DFT results

strontium hafnium molybdenum phosphide (SrHfMo2P6) (space group Pma2) ((001) biaxial strain, ε = +1.5%) was studied in DFT-PBEsol, where its a-axis length equals 5.819 Å, its cell parameter along the b axis equals 5.175 Å, its unit-cell parameter c equals 11.72 Å, its crystal density equals 6.059 g/cm³, its average distance from each atom to its closest neighbor equals 2.496 Å and its shortest Sr–neighbor distance in the first coordination shell equals 2.983 Å.
Na2MnNiO4 (space group I-4m2) (-0.8% biaxial strain in the (100) plane) was studied in DFT-PBEsol, where its density of states within about 0.2 eV of the Fermi energy equals 0.266 states/eV per atom, its spin polarization around the Fermi energy equals 24.58 %, its maximum atom-resolved spin moment equals 3.270 μB, its energy relative to the unstrained structure equals 1.148 meV atom⁻¹ and its direction-averaged in-plane stress σip (positive for tension) equals -2.087 GPa.
hafnium zirconium silicide (HfZrSi4) (space group Amm2) (same cell size and shape as HfTiSi4) was studied in DFT-PBE, where its average distance from each atom to its closest neighbor equals 2.532 Å and its average of the 10 shortest interatomic distances from the Zr site equals 2.742 Å.
Within r2SCAN+D4, gold gallium telluride (AuGaTe2) (space group P3m1) ((0001) biaxial strain, ε = +2%) (remark: doubtful) is found to have an average vF of 3.562 10⁵ m/s.
W3TiS6Se2 (space group Imm2) was studied in GFN1-xTB (tight binding), where its cell volume per atom equals 17 Å³/atom.
A two-dimensional crystal of germanium monoxide was studied in DFT-PBE, where its conduction band minimum below the vacuum level equals 2.6 eV.
lanthanum aluminate (space group Imma) was studied in SevenNet-0 (machine-learned potential), where its total-energy difference E − E_Pm-3m equals -6.50 meV atom⁻¹.
cadmium zinc sulfide (CdZn4S5) (space group R3m) was studied in DFT-r2SCAN, where its effective mass of electrons equals 0.19 m₀.
CdZnSeTe (space group P3m1) (on the lattice of MgZnSeTe) was studied in DFT-PBEsol (remark: without LO-TO splitting), where its ω_max(Γ) equals 216 cm-1.
Within DFT-PBEsol, GeSn3O8 (space group C2/m) is found to have an average of the 6 shortest interatomic distances from the Ge site of 1.927 Å.
silver indium tin antimonide (Ag4In2SnSb) (space group Pmm2) (under 3 GPa pressure) was studied in DFT-PBE, where its a-axis length equals 4.541 Å, its cell parameter along the b axis equals 6.033 Å, its unit-cell parameter c equals 6.315 Å, its crystal density equals 8.654 g/cm³, its average distance from each atom to its closest neighbor equals 2.908 Å and its shortest Sn–neighbor distance in the first coordination shell equals 2.925 Å.
In the lab, unstrained Al4C3 (R-3m) shows a highest zone-centre phonon of 864.4 cm⁻¹ (powder, Raman). Within DFT-PBEsol, rhombohedral aluminum carbide (space group R-3m) ((0001) biaxial strain, ε = +3%) (remark: without LO-TO splitting) is found to have an ω_max(Γ) of 863 cm-1.
Measurements on KAg2PS4 (I-42m) find a volume of 22.56 Å³/atom (diffraction). KAg2PS4 (space group I-42m) was studied in DFT-PBE, where its cell volume per atom equals 23 Å³/atom.
Within DFT-PBEsol, fluorite-type PtSn2 (remark: without LO-TO splitting) is found to have an ω_max(Γ) of 152 cm-1.
Within DFT-PBEsol, CuVSSe (space group Pmm2) ((001) biaxial strain, ε = -1%) is found to have a cell volume per atom of 19 Å³/atom.
Within PBE+D3(BJ), Al4Te2SeS (space group P3m1) (+2% uniaxial strain along [1-100]) is found to have a cell volume per atom of 27 Å³/atom.
Within DFT-PBE, alpha-cesium antimony chloride (space group P321) ((11-20) biaxial strain, ε = -2.25%) is found to have an εzz (z normal to the (11-20) plane) of 2.697 %.
Within DFT-PBE, Ti8Si5Ge3 (space group C2/m) is found to have a cell volume per atom of 15 Å³/atom.
Within PBE+D4, indium aluminum gallium arsenide (In3AlGaAs5) (space group Cm) (remark: doubtful: it includes the strain energy of another functional's geometry) is found to have a formation energy per atom of -0.2 eV atom⁻¹.
intermetallic Mn3IrAl3Sn (space group P-6m2) (under biaxial strain of -2.4% in the (0001) plane, other dimensions fixed) was studied in MACE-MPA-0 (machine-learned potential), where its energy relative to the unstrained structure equals 13.56 meV atom⁻¹ and its direction-averaged in-plane stress σip (positive for tension) equals -6.607 GPa.
A two-dimensional crystal of Sb2SeTe2 was studied in RPBE, where its ionisation energy equals 4.9 eV.
potassium lutetium silver iodide (K2LuAgI6) (space group Fm-3m) was studied in DFT-PBEsol, where its cell volume per atom equals 40 Å³/atom.
In the lab, unstrained CdGa2S4 (I-4) shows a hole mass of 0.59 m_e (single crystal, 10 K, analysis of measured exciton spectra). Within DFT-PBEsol, CdGa2S4 (space group Fd-3m) (+2.4% uniaxial strain along [001], other dimensions held) (remark: doubtful) is found to have a harmonic mean of the directional hole effective masses of 0.683 m₀.
Within DFT-PBEsol, Al4PAs2Sb (space group Pm) (+1.6% axial strain in the [001] direction) is found to have an energy relative to the unstrained structure of 1.859 meV atom⁻¹ and a uniaxial stress σ (positive in tension) of 1.576 GPa.
strontium iron lead oxide (SrFe2PbO6) (space group P4/mmm) was studied in PET-OMat-S (machine-learned potential), where its elastic stiffness coefficient c44 equals 87.06 GPa, its Poisson's ratio from the Hill-averaged bulk and shear moduli equals 0.250, its longitudinal wave velocity of the polycrystalline aggregate equals 5.760 km s⁻¹, its polycrystalline transverse sound velocity equals 3.324 km s⁻¹ and its θD^el equals 479.6 K.
As measured, Mo2S3Se (alloy, P63/mmc) has an optical gap of 1.79 eV (1 layer, photoluminescence). Mo2S3Se (space group P3m1) was studied in DFT (LDA), where its calculated band gap Eg equals 0.6 eV.
Within PBE+D3(BJ), WSSe (space group P3m1) ((0001) biaxial strain, ε = +2.4%) is found to have an εzz (z normal to the (0001) plane) of -0.823 %.
Within SevenNet-l3i5 (machine-learned potential), ScInN2 (space group R-3m) is found to have a G_VRH of 94.89 GPa, a polycrystalline Young's modulus (Hill) of 242.1 GPa, an elastic stiffness coefficient c11 of 321.5 GPa, an elastic stiffness coefficient c12 of 117.9 GPa, an elastic stiffness coefficient c13 of 107.6 GPa and an elastic stiffness coefficient c33 of 310.6 GPa.
Within DFT-PBE, vanadium osmium boride (VOs3B4) (space group Cmcm) is found to have a formation energy per atom of -0.2 eV atom⁻¹.
intermetallic Fe4RhCo3 (space group P4/mmm) was studied in DFT-PBEsol (remark: without LO-TO splitting), where its ω_max(Γ) equals 302 cm-1.
Within PET-MAD-S 1.6 (machine-learned potential), SnSi4Ge5 (space group I-4m2) is found to have a cell volume per atom of 23 Å³/atom.
HfSi2O6 (space group C222) (-1% axial strain in the [010] direction) was studied in DFT-PBE, where its effective mass of electrons equals 0.57 m₀.